When Ag5 Sr1 (P6/mmm) at ambient pressure is measured, the volume is 21.29 Å³/atom (diffraction).
Q: What does OFR2 give for Ag5 Sr1 [F-43m] (at 2 GPa)?
A: The mean atomic volume is 19.7 Å3/atom.

Task: estimate the PET-OMAD-S+D3(BJ) (machine-learned potential) result for In3GaSb4Se4 [Cm].
Answer: mean atomic volume 29.4 Å3/atom

Q: What does GGA-PBEsol give for As4 Hg1 In4 S1 [R3m]?
A: The mean atomic volume is 27.7 Å3/atom.

Task: estimate the GGA-PBEsol result for InGaAlVAs4 [Pm] (+0.8% uniaxial strain along [100]).
Answer: mean atomic volume 24.0 Å3/atom

Task: estimate the LDA result for Ca4 Cu1 Zn1 [P4/mmm].
Answer: mean atomic volume 26.6 Å3/atom

Q: What does LDA give for Cu3 Ge1 [I4/mmm]?
A: The mean atomic volume is 12.0 Å3/atom.

Task: estimate the GGA-PBEsol result for Au1 I1 K2 [Fm-3m].
Answer: mean atomic volume 33.7 Å3/atom

Q: What does GGA-PBEsol give for Ba2InO3Br [P4/nmm] (-2% biaxial strain in the (001) plane)?
A: The mean atomic volume is 19.3 Å3/atom.

Q: What does GGA-PBEsol give for Ge1 Li2 Se2 Te2 Zn1 [P1]?
A: The mean atomic volume is 25.9 Å3/atom.

Q: What does HSE give for C1 La2 Rh1 Zn1 [P4/mmm]?
A: The mean atomic volume is 22.2 Å3/atom.

Measurements on unstrained Ag3 Au1 Se2 (I4132) find a volume of 20.52 Å³/atom (diffraction).
Q: What does PET-MAD-S 1.6 (machine-learned potential) give for Ag3 Au1 Se2 [R32] (-2% uniaxial strain parallel to [11-20])?
A: The mean atomic volume is 22.4 Å3/atom.

Task: estimate the r²SCAN result for Ag2 Br6 Ca1 Pb1 [R3].
Answer: mean atomic volume 30.9 Å3/atom